We ran PET-OMAD-S (machine-learned potential) on IrRhHgGa (F$\bar{4}$3m) (remark: without LO-TO splitting) and found that its highest zone-center phonon is 181 cm⁻¹. We ran LDA on Ag$_{10}$InSn (C2/m) ((001) in-plane biaxial strain of +3%, no out-of-plane cell relaxation) and found that its density of states within about 0.4 eV of the Fermi level is 0.281 states/eV per atom. We ran PBEsol on SrNbF$_{7}$ (P2$_{1}$/m) and found that its bulk modulus is 54 GPa. We ran HSE06 on ordered LaSe$_{0.75}$S$_{0.25}$ (Pm$\bar{3}$m) (same cell size and shape as Y$_{4}$Se$_{3}$S) (remark: doubtful: the k-mesh, or the interpolation on it, may be too coarse) and found that its density of states within about 0.2 eV of the Fermi level is 0.501 states/eV per atom. When Ra$_{4}$AsP$_{3}$H$_{4}$ (R3m) is calculated with PBEsol, the volume is 26.2 Å³ per atom. We ran PBEsol+DMFT on Nb$_{2}$W$_{2}$VC$_{5}$ (P3m1) and found that its largest lasting moment of a d shell in the paramagnet is 0.283 μB, its largest instantaneous moment of a d shell is 1.753 μB and its mass enhancement of the quasiparticles is 1.131. When CaTiNbIr2 (I-4m2) is calculated with PET-OMat-S (machine-learned potential), the formation energy is -0.59 eV per atom. We ran PET-MAD-S 1.6 (machine-learned potential) on hexagonal diamond silicon (P6$_{3}$/mmc) and found that its volume is 20.2 Å³ per atom. In the lab, Si (Fd-3m) shows a volume of 20.02 Å³/atom (diffraction). When RbNaCdSnCl$_{6}$ (R3) is calculated with PET-MAD-S 1.6 (machine-learned potential), the lowest optical phonon at the zone centre (negative if imaginary) is 36.84 cm⁻¹. When AgCu$_{5}$ (P4/mmm) is calculated with WC, the calculated band gap is 0.00 eV. We ran LDA on BSi$_{2}$As (I$\bar{4}$2d) (under 1.5 GPa pressure) and found that its volume is 15.6 Å³ per atom. When Zr$_{2}$PtPdAl$_{2}$ (P$\bar{6}$m2) is calculated with r2SCAN, the volume is 17.2 Å³ per atom. We ran HSE06 on Fe$_{7}$Al$_{2}$ (P$\bar{3}$m1) ((0001) in-plane biaxial strain of +3.6%, no out-of-plane cell relaxation) and found that its density of states within about 0.2 eV of the Fermi level is 0.371 states/eV per atom, its spin polarisation near the Fermi level is -37.05 %, its largest spin moment on one atom is 3.133 μB, its energy relative to the unstrained cell is 33.61 meV/atom and its mean in-plane stress, positive in tension is 10.92 GPa. When HgSbP (Cm) (-0.8% uniaxial strain along [010]) is calculated with rVV10, the calculated band gap is 0.00 eV. We ran mTASK on ordered Ba$_{0.5}$Ca$_{0.5}$AuSb (P$\bar{3}$m1) and found that its calculated band gap is 0.00 eV. When ordered In$_{0.6}$Ga$_{0.4}$As$_{0.4}$Sb$_{0.6}$ (R3m) is calculated with GAM, the volume is 32.7 Å³ per atom. We ran PBEsol on VMo$_{3}$ (Fm$\bar{3}$m) and found that its bulk modulus is 263 GPa. We ran r2SCAN+D3(BJ) on MgSc$_{2}$SnN$_{4}$ (I$\bar{4}$2m) and found that its lowest optical phonon at the zone centre (negative if imaginary) is 192.8 cm⁻¹, its mean electronic relative permittivity is 5.664, its long-wavelength refractive index (mean over directions) is 2.380 and its birefringence (extraordinary less ordinary index) is 0.014. We ran r2SCAN+D3(BJ) on sulfur dioxide (SO$_{2}$) (P2$_{1}$) (under 3 GPa pressure) (remark: without LO-TO splitting) and found that its highest zone-center phonon is 1308 cm⁻¹. Experiment gives SO2 (Aea2) at ambient pressure a highest zone-centre phonon of 1322 cm⁻¹ (infrared absorption). When Nb$_{11}$Ru (Immm) is calculated with GFN1-xTB (tight binding) (remark: without LO-TO splitting), the highest zone-center phonon is 190 cm⁻¹. When Ba3CoO6 (C2/m) is calculated with r2SCAN, the volume is 15.8 Å³ per atom. We ran HSE06 on Cs2Ac2SeS3 (Pm) (-0.8% uniaxial strain along [100]) and found that its calculated smallest direct gap is 3.428 eV. When tetragonal double perovskite strontium zinc tungstate is calculated with HLE16, the calculated smallest direct gap is 3.168 eV. We ran DD-PBE0 on YWN$_{3}$ (Pm) and found that its calculated band gap is 1.46 eV. When CdLa$_{2}$VO$_{6}$ (R$\bar{3}$) is calculated with HSE06 (remark: without LO-TO splitting), the highest zone-center phonon is 709 cm⁻¹. We ran r2SCAN on BaFe$_{2}$Si$_{2}$N (I4/mmm) and found that its lowest optical phonon at the zone centre (negative if imaginary) is 137.8 cm⁻¹. We ran HSE06 on WMo$_{2}$Cr (Imm2) and found that its calculated band gap is 0.00 eV. We ran r2SCAN+D3(BJ) on MgGa2Se4 (P-42m) and found that its formation energy is -0.92 eV per atom. We ran MACE-MPA-0 (machine-learned potential) on Au$_{5}$Pt$_{3}$ (P4/mmm) and found that its bulk modulus is 165 GPa. We ran SevenNet-0 (machine-learned potential) on SrAg$_{2}$Se$_{2}$ (P$\bar{3}$m1) and found that its shear modulus (Hill average) is 14.54 GPa, its Young's modulus (Hill average) is 39.47 GPa, its elastic constant C11 is 68.34 GPa, its elastic constant C12 is 33.61 GPa, its elastic constant C13 is 35.59 GPa and its elastic constant C33 is 68.11 GPa. When TaWNi (Ima2) is calculated with HISS, the transverse speed of sound in a polycrystal is 3.084 km/s and the elastic Debye temperature is 419.0 K. When HfV$_{3}$S$_{3}$Se$_{5}$ (P3m1) is calculated with rVV10, the volume is 21.1 Å³ per atom.